Within PBEsol, Pt2Si (Pnma) (on the lattice of Ni2Si) is found to have a mean density of states in a window of roughly ±0.4 eV centred on EF of 0.262 states/eV per atom.
Within PBEsol, Nb2CN (Cmmm, orthorhombic) (+2.25% [010]/[001] shear strain) is found to have a mean density of states in a window of roughly ±0.4 eV centred on EF of 0.398 states/eV per atom, an E(ε) − E(0) of 2.420 meV/atom and a shear stress of 3.129 GPa.
Within PBEsol, ReCrO4 (Immm, orthorhombic) is found to have a mean density of states in a window of roughly ±0.4 eV centred on EF of 0.341 states/eV per atom, a spin polarization near the Fermi level of -10.33 % and a largest on-site spin moment of 2.718 μ_B. As measured, ReCrO4 (C2/m) has an ordered moment of 1.91 μB (for Cr, 2 K, neutron powder diffraction).
V2AlO4 (I41/amd, tetragonal) (-1.5% (001) biaxial strain) was studied in LDA (remark: doubtful), where its mean density of states in a window of roughly ±0.4 eV centred on EF equals 0.400 states/eV per atom.
Within PBEsol, AuFeTe2 (Cm, monoclinic) (uniaxially strained by +4.5% along [100], zero transverse strain) is found to have a mean density of states in a window of roughly ±0.4 eV centred on EF of 0.929 states/eV per atom, a largest on-site spin moment of 2.894 μ_B, an E(ε) − E(0) of 10.66 meV/atom and a σ (uniaxial, tension positive) of 2.787 GPa.
Within r2SCAN, Ti2CN (Cmmm, orthorhombic) (+3.6% [001]/[100] shear strain) is found to have a mean density of states in a window of roughly ±0.4 eV centred on EF of 0.306 states/eV per atom, an E(ε) − E(0) of 8.140 meV/atom and a shear stress of 7.451 GPa.
AlMn (Pm-3m) was studied in PBEsol (remark: not the ground state; doubtful), where its mean density of states in a window of roughly ±0.4 eV centred on EF equals 1.787 states/eV per atom.
ZrWMo2S8 (Pmm2, orthorhombic) (uniaxial strain ε = -2% along [100]) was studied in optB88-vdW (remark: doubtful: the average over energy may be far from the value at the Fermi level itself, and can even change the other way), where its mean density of states in a window of roughly ±0.4 eV centred on EF equals 0.304 states/eV per atom.
Mn3FeNi12 (P4/mmm, tetragonal) (+3% (001) biaxial strain) was studied in LDA, where its mean density of states in a window of roughly ±0.4 eV centred on EF equals 1.069 states/eV per atom, its spin polarization near the Fermi level equals 8.29 %, its largest on-site spin moment equals 2.874 μ_B, its E(ε) − E(0) equals 14.41 meV/atom and its average in-plane stress (tensile positive) equals 6.999 GPa.
Ti2RuAl3 (I-4m2, tetragonal) (+1.2% (001) biaxial strain) was studied in PBEsol, where its mean density of states in a window of roughly ±0.4 eV centred on EF equals 0.556 states/eV per atom, its E(ε) − E(0) equals 2.064 meV/atom and its average in-plane stress (tensile positive) equals 1.972 GPa.
Within PBE, NiCoSi (Pnma, orthorhombic) (remark: doubtful: the average over energy may be far from the value at the Fermi level itself, and can even change the other way) is found to have a mean density of states in a window of roughly ±0.4 eV centred on EF of 0.745 states/eV per atom.
W6Ir5Pt (Pmm2) (at 5 GPa) was studied in PBEsol, where its mean density of states in a window of roughly ±0.4 eV centred on EF equals 0.552 states/eV per atom.
LiNbO2 (P-6m2, hexagonal) was studied in PBE, where its mean density of states in a window of roughly ±0.4 eV centred on EF equals 0.453 states/eV per atom.
NbTi3O8 (Pmm2, orthorhombic) (+4.5% [010]/[100] shear strain) was studied in PBEsol (remark: doubtful), where its mean density of states in a window of roughly ±0.4 eV centred on EF equals 0.320 states/eV per atom.
Ga (Cmce) was studied in PBE, where its mean density of states in a window of roughly ±0.4 eV centred on EF equals 0.217 states/eV per atom.
Pd4HfSi (Pmmn, orthorhombic) was studied in r2SCAN, where its mean density of states in a window of roughly ±0.4 eV centred on EF equals 0.416 states/eV per atom.
Within vdW-DF-cx, Sn4Si4C5Ge3 (P3m1, trigonal) (+2.25% (10-10) biaxial strain) is found to have a mean density of states in a window of roughly ±0.4 eV centred on EF of 0.146 states/eV per atom.
Within vdW-DF-cx, alpha-Nb2C (Pnma, orthorhombic) (uniaxial strain ε = +1.6% along [010]) is found to have a mean density of states in a window of roughly ±0.4 eV centred on EF of 0.491 states/eV per atom, an E(ε) − E(0) of 4.057 meV/atom and a σ (uniaxial, tension positive) of 5.283 GPa.
Fe2CoCu (I4/mmm) was studied in BLYP, where its mean density of states in a window of roughly ±0.4 eV centred on EF equals 0.764 states/eV per atom, its spin polarization near the Fermi level equals -37.31 % and its largest on-site spin moment equals 2.621 μ_B.
TaRuSi (Ima2) was studied in PBEsol, where its mean density of states in a window of roughly ±0.4 eV centred on EF equals 0.683 states/eV per atom.
Pb3C2Ge (P21, monoclinic) was studied in PBE+D3, where its mean density of states in a window of roughly ±0.4 eV centred on EF equals 0.214 states/eV per atom.
Co2NiSi6 (Cmmm, orthorhombic) was studied in r2SCAN, where its mean density of states in a window of roughly ±0.4 eV centred on EF equals 0.242 states/eV per atom.
HfWTi2O8 (Pm, monoclinic) (uniaxially strained by -4.5% along [100], zero transverse strain) was studied in r2SCAN, where its mean density of states in a window of roughly ±0.4 eV centred on EF equals 0.456 states/eV per atom, its E(ε) − E(0) equals 21.65 meV/atom and its σ (uniaxial, tension positive) equals -12.89 GPa.
Sr2TiRuO6 (P4/mbm, tetragonal) was studied in PBE (remark: doubtful), where its mean density of states in a window of roughly ±0.4 eV centred on EF equals 0.265 states/eV per atom and its spin polarization near the Fermi level equals -24.54 %.